DFT results

antifluorite diberyllium boride (space group Fm-3m) was studied in DFT (PBEsol), where its calculated band gap equals 0.00 eV. Within hybrid DFT (HSE06), Ni1 Se4 Si1 Tl2 (space group I4/mcm) is found to have a calculated band gap of 0.76 eV. Be3 Po4 Zn1 (space group R3m) was studied in hybrid DFT (HSE06), where its calculated band gap equals 1.64 eV. RbSCN (space group Ima2) was studied in hybrid DFT (HSE06), where its calculated band gap equals 5.41 eV. Y2IrPtP2 (space group Imm2) (no spin) was studied in DFT (r2SCAN), where its calculated band gap equals 0.00 eV. Ag2 F8 In1 Rh1 (space group P-1) was studied in hybrid DFT (HSE06), where its calculated band gap equals 2.98 eV. As measured, C1 Fe2 Si1 Y1 (Cmcm) has a band gap of 0 eV (a metal, no gap). C1 Fe2 Si1 Y1 (space group Cmcm) (no spin) was studied in DFT (r2SCAN), where its calculated band gap equals 0.00 eV. In experiments on CdTiO3 (R-3), the band gap is 4.03 eV (film, 174.85 nm, UV-Vis transmission). ilmenite CdTiO3 (space group R-3) was studied in DD-r2SCANH with spin-orbit coupling, where its calculated band gap equals 5.21 eV. Ba1 Sb2 Te1 (space group P4/mmm) was studied in DFT (PBEsol), where its calculated band gap equals 0.00 eV. Within G0W0 with spin-orbit coupling, magnesium indium selenide (MgIn2Se4) (space group R-3m) is found to have a calculated band gap of 1.60 eV. Cd1 Li4 P2 (space group R3m) was studied in G0W0 with spin-orbit coupling, where its calculated band gap equals 2.04 eV. Cu2 Na1 S2 (space group P-3m1) was studied in DFT (r2SCAN), where its calculated band gap equals 0.00 eV. As1 Br3 Sn3 (space group R3m) was studied in hybrid DFT (HSE06), where its calculated band gap equals 1.03 eV. Bi1 Cs2 Li1 O4 (space group Cmc2_1) was studied in DFT (r2SCAN), where its calculated band gap equals 2.34 eV. alpha-strontium cyanamide was studied in hybrid DFT (HSE06), where its calculated band gap equals 4.84 eV. Within evGW0, KInO2 (space group I-42d) is found to have a calculated band gap of 4.05 eV.